| formula | space group | case | theory | remark | highest zone-center phonon frequency [cm-1] | measured |
|---|---|---|---|---|---|---|
| O₄SSn | Pnma, orthorhombic | at 6 gigapascals | rVV10 | without LO-TO splitting | 1145 | - |
| Sb₂SnZn | I-42d, tetragonal | - | PET-MAD-S 1.6 (machine-learned potential) | without LO-TO splitting | 203 | - |
| AgHgNaTe₂ | P-4m2, tetragonal | - | PET-OMAD-S (machine-learned potential) | without LO-TO splitting | 197 | - |
| AlBN₂ | P3m1, trigonal | - | PET-MAD-S 1.6 (machine-learned potential) | without LO-TO splitting | 1046 | - |
| PtS₂ | - | two-dimensional (2D) nanosheet, same cell size and shape as PtSe₂ | MACE-MPA-0 (machine-learned potential) | without LO-TO splitting | 309 | - |
| MgN₂Sn | R3m, rhombohedral | at 5 gigapascals | PET-OMAD-S (machine-learned potential) | without LO-TO splitting | 684 | - |
| BiO₃Sc | I4/mcm, tetragonal | - | MACE-MPA-0 (machine-learned potential) | without LO-TO splitting | 706 | - |
| PbSrHf2O6 | P4mm | on the lattice of PbSrTi2O6 | SevenNet-0 (machine-learned potential) | without LO-TO splitting | 882 | - |
| Li3AgCl3Br | I4mm | -2% uniaxial strain along [110] | PBE | without LO-TO splitting | 294 | - |
| Al₃AsP₂ | P3m1, trigonal | +1% [0001] uniaxial strain | PBEsol | without LO-TO splitting | 428 | - |
| C₃Ta₂ | Pnma, orthorhombic | - | PET-OMAD-S (machine-learned potential) | without LO-TO splitting | 1306 | - |
| WS2 | P63/mmc | +2.4% biaxial strain in the (0001) plane | r2SCAN+D3(BJ)-ATM | without LO-TO splitting | 430 | WS2 (P63/mmc): highest zone-centre phonon 438 cm⁻¹ (at 300 K, by infrared reflectance, on a pressed pellet) |
| L10 PtZn | P4/mmm | - | PBE | without LO-TO splitting | 190 | - |
| ordered Si₀.₅Ge₀.₅ | Ama2, orthorhombic | -1% [010] uniaxial strain | MACE-MPA-0 (machine-learned potential) | without LO-TO splitting | 400 | Si0.5Ge0.5 (diamond-type random alloy, Fd-3m): highest zone-centre phonon 490 cm⁻¹ (film, 300 K, Raman scattering) |
| ordered In₀.₅Ga₀.₅N | P-4m2, tetragonal | +3% [001] uniaxial strain | SevenNet-l3i5 (machine-learned potential) | without LO-TO splitting | 594 | - |
| antifluorite Mg2Sn | Fm-3m | at 2 GPa | PBE | without LO-TO splitting | 262 | Mg2Sn (antifluorite, Fm-3m) at ambient pressure: highest zone-centre phonon 221 cm⁻¹ (ceramic, 300 K, Raman spectroscopy) |
| Y2Sc3InN6 | C2/m | - | PET-OMAD-S+D3(BJ) (machine-learned potential) | without LO-TO splitting | 616 | - |
| Fe₂Ni₂PdPt₃ | Cmmm, orthorhombic | - | SevenNet-0 (machine-learned potential) | without LO-TO splitting | 202 | - |
| Ti2CO2 | I-4m2 | at 9 GPa | PBEsol | without LO-TO splitting | 739 | - |
| CoMgO₈Ti₄ | F-43m, cubic | - | MACE-MPA-0 (machine-learned potential) | without LO-TO splitting | 583 | - |
| B₂La | I4/mmm, tetragonal | same cell size and shape as LaC₂ | PET-OMat-S (machine-learned potential) | without LO-TO splitting | 1168 | - |
| GaIn₃SSe₃ | P3m1, trigonal | - | SevenNet-0+D3(BJ) (machine-learned potential) | without LO-TO splitting | 272 | - |
| stannite Ag₂S₄SnZn | - | - | PBE | without LO-TO splitting | 315 | - |
| Co₂NiRh | Pmm2, orthorhombic | - | PET-OMat-S (machine-learned potential) | without LO-TO splitting | 272 | - |
| CuTi | P-6m2, hexagonal | - | MACE-MPA-0 (machine-learned potential) | without LO-TO splitting | 226 | - |
| ordered GaTe₀.₅Se₀.₅ | R3m, rhombohedral | -0.75% equibiaxial strain in (0001) | MACE-MPA-0+D3(BJ) (machine-learned potential) | without LO-TO splitting | 267 | - |
| Sc2AlN3 | C2/m | - | PET-OMat-S (machine-learned potential) | without LO-TO splitting | 706 | - |
| LuNaO₂ | R-3m, rhombohedral | - | PET-MAD-S 1.6 (machine-learned potential) | without LO-TO splitting | 476 | - |
| AlSb | - | - | r2SCAN+D3(BJ) | without LO-TO splitting | 320 | highest zone-centre phonon 319 cm⁻¹ (infrared reststrahlen reflectivity) |
| coesite (O₂Si) | - | -4.5% biaxial strain in (001), no Poisson relaxation | PBEsol | without LO-TO splitting | 1311 | unstrained O2Si (P42/mnm): highest zone-centre phonon 966.2 cm⁻¹ (Raman) |
| K₂NbO₆Ta | Fm-3m, cubic | - | r²SCAN | without LO-TO splitting | 911 | - |
| PdCuSn2 | P-3m1 | - | PBE | without LO-TO splitting | 203 | - |